According to PBE+D3(BJ), ZrGeTe (P4/nmm) (-2.4% uniaxial strain along [001]) has a mean atomic volume of 20.7 Å^3/atom. Measurements on unstrained ZrGeTe (P4/nmm) find a volume of 21.42 Å³/atom (diffraction).
At the GGA-PBE level, HfNb<sub>2</sub>O<sub>8</sub>Zr (Cm) shows a mean atomic volume of 13.9 Å^3/atom.
According to GFN1-xTB (tight binding), Al<sub>2</sub>As<sub>2</sub>GaP (P3m1) (ε_[0001] = +1.5%, uniaxial) has a mean atomic volume of 22.3 Å^3/atom.
According to MACE-MPA-0 (machine-learned potential), Hf<sub>3</sub>N<sub>5</sub>Zr<sub>2</sub> (R-3m) has a mean atomic volume of 11.9 Å^3/atom.
According to PET-OMAD-S (machine-learned potential), GeSi (Pmma) (biaxial ε<sub>∥</sub> = -3%, (100) plane) has a mean atomic volume of 20.4 Å^3/atom.
At the Buckingham (force field) level, titanium dioxide (TiO<sub>2</sub>) (Fd-3m) (biaxial ε<sub>∥</sub> = +1.2%, (001) plane) shows a mean atomic volume of 25.6 Å^3/atom. When unstrained TiO2 (P42/mnm) is measured, the volume is 10.41 Å³/atom (diffraction).
According to LDA, BiSbSe<sub>2</sub>Te (R3m) has a mean atomic volume of 27.8 Å^3/atom.
According to GGA-PBE, zirconium disulfide (ZrS<sub>2</sub>) (P4<sub>2</sub>/nmc) has a mean atomic volume of 20.8 Å^3/atom.
At the GGA-PBEsol level, TiAg (P4/nmm) shows a mean atomic volume of 16.4 Å^3/atom. Experimentally, TiAg (P4/mmm) has a volume of 17.17 Å³/atom (diffraction).
At the GGA-PBEsol level, MoPt<sub>2</sub>Si<sub>3</sub> (Pmc2<sub>1</sub>) (ε_[001] = -0.5%, uniaxial) shows a mean atomic volume of 14.5 Å^3/atom. In experiments on unstrained MoPt2Si3 (Pmc21), the volume is 14.57 Å³/atom (293 K, diffraction).
According to r²SCAN, Sr2SnS4 (Ama2) has a mean atomic volume of 27.3 Å^3/atom. In the lab, it shows a volume of 26.61 Å³/atom (diffraction).
According to PBE+U, Fe<sub>2</sub>O<sub>9</sub>P<sub>2</sub>Rb<sub>2</sub> (P-1) has a mean atomic volume of 18.4 Å^3/atom.